{"compound": "Na3Ti2VO6", "space_group": "P-1", "method": "r2SCAN+U", "ΔEf [eV/atom]": -2.6}
{"compound": "CaLa2MgNi", "space_group": "P4/mmm", "method": "r²SCAN", "ΔEf [eV/atom]": -0.1}
{"compound": "C9H7NaO7", "space_group": "P-1", "method": "r2SCAN+rVV10", "ΔEf [eV/atom]": -0.8}
{"compound": "C7H13IO5", "space_group": "C2", "method": "r2SCAN+rVV10", "ΔEf [eV/atom]": -0.4}
{"compound": "ZnCdF5", "space_group": "C2/c", "method": "r²SCAN", "ΔEf [eV/atom]": -2.1}
{"compound": "Pd2Mg5", "space_group": "Ibam", "measured": "Pd2Mg5 (Pd2Mg5 intermetallic, P63/mmc): formation enthalpy -328 kJ/mol (298 K, solution calorimetry in liquid Al)", "method": "r²SCAN", "ΔEf [eV/atom]": -0.4}
{"compound": "MgZr4P6O24", "space_group": "Pc", "method": "r²SCAN", "ΔEf [eV/atom]": -3.0}
{"compound": "AuAsTe", "space_group": "Cm", "method": "r2SCAN+rVV10", "ΔEf [eV/atom]": 0.0}
{"compound": "Y2ZrRhPt2Zn3", "space_group": "Amm2", "method": "r²SCAN", "ΔEf [eV/atom]": -0.9}
{"compound": "MoAm6O12", "space_group": "R-3", "method": "r²SCAN", "ΔEf [eV/atom]": -3.1}
{"compound": "PmPbKBr6", "space_group": "P-31c", "method": "r2SCAN+rVV10", "ΔEf [eV/atom]": -1.7}
{"compound": "CrCuCs2Se4", "space_group": "Fddd", "method": "r2SCAN+rVV10", "ΔEf [eV/atom]": -0.9}